Calculated properties

Q: What does hybrid DFT (HSE06) give for Cr-doped polar orthorhombic ZrO2 (Pca2₁) with Cr on 18.8% of cation sites and charge-compensating vacancies on 4.69% of O sites (σ = 0, single SQS configuration, Zr26Cr6O61) (remark: not checked against measurements; the polar phase is strongly distorted)?
A: The unit-cell edge length a is 5.216 Å, the b-axis lattice parameter is 5.032 Å and the c-axis length is 5.064 Å.

Task: estimate the DFT-PBEsol result for polar orthorhombic (Pca2_1) Hf0.5Zr0.5O2, Ca on 3.12% of cation sites, compensating O vacancies on 1.56% of O sites, uncompensated O vacancies on 3.12% of O sites (σ = 0, single SQS configuration, Zr16Hf15CaO61) (remark: not checked against measurements).
Answer: unit-cell edge length a 5.219 Å, b-axis lattice parameter 5.038 Å and c-axis length 5.070 Å

Q: What does DFT (r2SCAN) give for Au2Be [I4/mmm, No. 139]?
A: The lattice parameter along the a axis is 2.8958 Å and the unit cell dimension c is 10.2656 Å.

Q: What does DFT-PBEsol give for ZnO with 33.3% cation-site Mg doping in the layered-hexagonal (h-BN-type) phase, layers held planar (σ = 0, single SQS configuration, Zn32Mg16O48) (remark: not checked against measurements)?
A: The unit-cell edge length a is 3.445 Å and the c-axis length is 4.361 Å.

Q: What does r²SCAN+rVV10 give for AlN with 50% cation-site Sc doping in the layered-hexagonal (h-BN-type) phase, layers held planar (wz (0001) in-plane lattice, ε∥ = -2%, 1 SQS, Al24Sc24N48) (remark: not checked against measurements)?
A: The unit-cell edge length a is 3.317 Å and the c-axis length is 4.536 Å.

Q: What does DFT (r2SCAN) give for filled skutterudite BaRu4Sb12?
A: The lattice parameter along the a axis is 9.379 Å.
As measured, it has a = 9.315 Å (powder, X-ray diffraction).

Q: What does r²SCAN+rVV10 give for perovskite SrTiO3 with 2 Y for Sr and 1 Sr vacancy in 8 formula units (lowest arrangement found, stress-free, space group Pmm2, pseudocubic axes a ≤ b ≤ c) (remark: not checked against measurements)?
A: The unit-cell edge length a is 3.836 Å, the unit cell parameter b is 3.837 Å, the cell length c is 3.976 Å, the formula unit volume Vfu is 58.52 Å³ and the mean octahedron–anion–octahedron bond angle is 160.5 degrees.

Task: estimate the hybrid DFT (HSE06) result for Cd-doped polar orthorhombic Hf0.5Zr0.5O2 (Pca2₁) with Cd on 6.25% of cation sites and charge-compensating vacancies on 3.12% of O sites (σ = 0, single SQS configuration, Hf15Zr15Cd2O62) (remark: not checked against measurements).
Answer: unit-cell edge length a 5.258 Å, b-axis lattice parameter 5.046 Å and c-axis length 5.110 Å

Q: What does DFT-PBEsol give for GaN with 8.33% cation-site B doping in the layered-hexagonal (h-BN-type) phase, layers held planar (wz (0001) in-plane lattice, ε∥ = +1%, 1 SQS, Ga44B4N48) (remark: not checked against measurements)?
A: The unit-cell edge length a is 3.161 Å and the c-axis length is 5.102 Å.

Q: What does DFT-PBEsol give for TiO2 in the rutile structure with Ga on 2 of the Ti sites and 1 O site left vacant in 24 formula units (lowest arrangement found, stress-free, space group Amm2, the ideal rutile cell's axes a ≤ b) (remark: not checked against measurements; its symmetry isn't settled)?
A: The unit-cell edge length a is 4.593 Å, the unit cell parameter b is 4.593 Å, the cell length c is 2.945 Å, the formula unit volume Vfu is 31.06 Å³ and the largest deviation of α, β or γ from 90° is 0.7 degrees.

Q: What does DFT (LDA) give for zb-ZnO:Mg with Mg on 8.33% of cation sites (σ = 0, single SQS configuration, Zn44Mg4O48) (remark: not checked against measurements)?
A: The unit-cell edge length a is 4.492 Å.

Task: estimate the DFT-PBEsol result for BeO (wurtzite, P6_3mc) (at zero stress).
Answer: unit-cell edge length a 2.692 Å and c-axis length 4.371 Å

Task: estimate the DFT (LDA) result for layered hexagonal (held flat) Al0.75Sc0.25N with B on 12.5% of the cation sites (stress-free, one quasi-random Al30Sc12B6N48 cell) (remark: not checked against measurements).
Answer: unit-cell edge length a 3.281 Å and c-axis length 4.336 Å

Q: What does DFT (LDA) give for wurtzite GaN co-doped with Sr (16.7% of cation sites) and Ge (16.7% of cation sites) (σ = 0, single SQS configuration, Ga32Sr8Ge8N48) (remark: not checked against measurements)?
A: The unit-cell edge length a is 3.270 Å and the c-axis length is 5.289 Å.

Q: What does DFT (r2SCAN) give for Si- and Ti-codoped o-HfO2 (Pca2₁), Si at 3.12% and Ti at 3.12% of the cation sublattice (σ = 0, single SQS configuration, Hf30SiTiO64) (remark: not checked against measurements)?
A: The unit-cell edge length a is 5.274 Å, the b-axis lattice parameter is 5.009 Å and the c-axis length is 5.040 Å.

Q: What does DFT-PBEsol give for the perovskite polymorph of LaAlO3 ((001) epilayer with -3% biaxial strain, sp. gr. I4/mcm, pseudocubic a ≤ b) (remark: not checked against measurements)?
A: The unit-cell edge length a is 3.666 Å, the unit cell parameter b is 3.666 Å, the cell length c is 3.884 Å, the formula unit volume Vfu is 52.19 Å³ and the mean octahedron–anion–octahedron bond angle is 169.4 degrees.

Task: estimate the DFT (r2SCAN) result for CaIrIn4 [Pmma, No. 51] (axes b < c < a).
Answer: lattice parameter along the a axis 8.705 Å, unit-cell parameter b 4.269 Å and unit cell dimension c 7.488 Å

Task: estimate the DFT (LDA) result for layered hexagonal (held flat) Al0.83Sc0.17N with compensating vacancies on 4.17% of the cation sites and compensating vacancies on 4.17% of the N sites (σ = 0, single SQS configuration, Al38Sc8N46).
Answer: unit-cell edge length a 3.347 Å and c-axis length 4.178 Å

Q: What does DFT (r2SCAN) give for polar orthorhombic (Pca21) Hf0.5Zr0.5O2 with Sc on 6.25% of the cation sites and compensating vacancies on 1.56% of the O sites ((111) film at 0% biaxial strain, one quasi-random Hf15Zr15Sc2O63 cell) (remark: not checked against measurements)?
A: The unit-cell edge length a is 5.252 Å, the b-axis lattice parameter is 5.048 Å and the c-axis length is 5.096 Å.

Task: estimate the DFT-PBEsol result for rock salt-type ZnO:Mg (50% of cations) (σ = 0, single SQS configuration, Zn24Mg24O48) (remark: not checked against measurements).
Answer: unit-cell edge length a 4.240 Å

Task: estimate the DFT (LDA) result for N/F-substituted SrTiO3 in the perovskite structure (1 O-site N and 1 O-site F per 8 f.u.) (lowest-energy configuration found, zero stress, space group P1, pseudocubic axes with a ≤ b ≤ c) (remark: not checked against measurements; its symmetry isn't settled).
Answer: unit-cell edge length a 3.839 Å, unit cell parameter b 3.839 Å, cell length c 3.909 Å, formula unit volume Vfu 57.60 Å³, mean octahedron–anion–octahedron bond angle 169.9 degrees and largest deviation of α, β or γ from 90° 0.1 degrees

Q: What does r²SCAN+rVV10 give for the polar Pca2₁ phase of HfO2 with 6.25 cat.% Ce ((111) film, equibiaxial strain +2%, one SQS realization, cell contents Hf30Ce2O64) (remark: not checked against measurements)?
A: The unit-cell edge length a is 5.298 Å, the b-axis lattice parameter is 5.092 Å and the c-axis length is 5.108 Å.

Task: estimate the DFT (r2SCAN) result for A15 Mo3Al [Pm-3n].
Answer: lattice parameter along the a axis 4.946 Å
Measurements on it find a = 4.95 Å (A15).

Q: What does DFT-PBEsol give for Ca2MgPt2 [Immm, No. 71]?
A: The lattice parameter along the a axis is 4.2991 Å, the unit-cell parameter b is 5.7719 Å and the unit cell dimension c is 8.6694 Å.

Task: estimate the DFT-PBEsol result for perovskite SrTiO3 with 1 Mg for Ti and 2 Ta for Ti in 8 formula units (lowest arrangement found, stress-free, space group P1, pseudocubic axes a ≤ b ≤ c) (remark: not checked against measurements; its symmetry isn't settled).
Answer: unit-cell edge length a 3.908 Å, unit cell parameter b 3.909 Å, cell length c 3.964 Å, formula unit volume Vfu 60.56 Å³ and mean octahedron–anion–octahedron bond angle 169.4 degrees

Task: estimate the r²SCAN+rVV10 result for wurtzite-structure AlN with an overall cation-site Y fraction of 25% and the dopants filling adjacent cation layers along c in turn (Al36Y12N48 supercell, zero stress) (remark: not checked against measurements).
Answer: unit-cell edge length a 3.245 Å and c-axis length 5.302 Å

Q: What does r²SCAN+rVV10 give for a rocksalt (RS) Al0.67Sc0.33N supercell with substitutional doping of 8.33 Ca per 100 cations and 8.33 O per 100 anions (σ = 0, single SQS configuration, Al28Sc16Ca4N44O4) (remark: not checked against measurements)?
A: The unit-cell edge length a is 4.289 Å.

Task: estimate the DFT-PBEsol result for Zr2Al [I4/mcm].
Answer: lattice parameter along the a axis 6.7804 Å and unit cell dimension c 5.3187 Å
As measured, it has a = 6.854, c = 5.501 Å (powder, X-ray diffraction).

Task: estimate the DFT (LDA) result for wurtzite AlN with B on 25% of the cation sites, with the dopants filling adjacent basal planes in turn (stress-free, Al36B12N48 cell) (remark: not checked against measurements).
Answer: unit-cell edge length a 3.074 Å and c-axis length 4.699 Å

Q: What does r²SCAN+rVV10 give for AlN:Mg,Ta (25 and 12.5 cat%, respectively), layered hexagonal structure with the layers fixed flat (wz (0001) in-plane lattice, ε∥ = -2%, 1 SQS, Al30Mg12Ta6N48) (remark: not checked against measurements)?
A: The unit-cell edge length a is 3.153 Å and the c-axis length is 4.581 Å.

Task: estimate the DFT (r2SCAN) result for wurtzite GaN alloyed with B at 16.7% of the cation sites ((0001) film, equibiaxial strain +2%, one SQS realization, cell contents Ga40B8N48) (remark: not checked against measurements).
Answer: unit-cell edge length a 3.138 Å and c-axis length 4.982 Å

Q: What does r²SCAN+rVV10 give for Ruddlesden-Popper Ba2TiO4 ((001) film at -2% biaxial strain, space group I4/mmm, the ideal Ruddlesden-Popper cell's axes a ≤ b) (remark: not checked against measurements)?
A: The unit-cell edge length a is 3.920 Å, the unit cell parameter b is 3.920 Å, the cell length c is 13.481 Å, the formula unit volume Vfu is 103.59 Å³ and the mean octahedron–anion–octahedron bond angle is 180.0 degrees.